DFT results

crystal	symmetry	case	observed	functional	result
CoFeTe2	P-3m1, No. 164	-	-	r²SCAN+rVV10	E_form -0.01 eV atom⁻¹
zinc-blende CoO	F-43m	-	CoO (Fm-3m): cohesive energy = 911.8 kJ/mol (298 K); CoO (phase not stated): density = 6.45 g/cm³ (cubic)	r2SCAN meta-GGA	density 5.46 g cm⁻³; cohesive energy (E_coh) 4.90 eV atom⁻¹
MgSnO3	R3c, No. 161	-	-	r2SCAN meta-GGA	calculated direct gap Eg^dir 3.30 eV
CuAlTe2	I-42d	-	band gap = 2.06 eV (approximate), density = 5.5 g/cm³ (chalcopyrite)	HSEsol	calculated direct gap Eg^dir 2.24 eV; calculated band-gap energy (incl. SOC) 2.03 eV; density 5.35 g cm⁻³; E_hull (compound itself excluded from the hull) -70 meV/atom
LaIr3PbB	P6/mmm, No. 191	-	-	r2SCAN meta-GGA	bulk elastic modulus 181 GPa
LiLuPb	P63mc, No. 186	-	-	r2SCAN meta-GGA	bulk elastic modulus 56 GPa
Li5OBr3	P4/mmm, No. 123	-	-	DFT (PBE)	mean atomic volume 17.2 Å³/atom
V2O2N	C2/c, No. 15	-	-	HSE06 hybrid DFT	HSE06 band gap 0.94 eV
Sr3Os2Tc2O12	C2, No. 5	transition: Curie	-	r²SCAN linear response, mean field	mean-field TC from linear-response exchange parameters 1170 K
K2NiPdF6	R32	-	-	r²SCAN+U	density 4.20 g cm⁻³; E_hull (compound itself excluded from the hull) 6 meV/atom
CuHgSeBr	Pmma, No. 51	-	-	HSE06 hybrid DFT	calculated band-gap energy 1.82 eV
CsI3	Pnma	-	band gap = 1.79 eV (single crystal)	HSE06 hybrid DFT	calculated direct gap Eg^dir 2.76 eV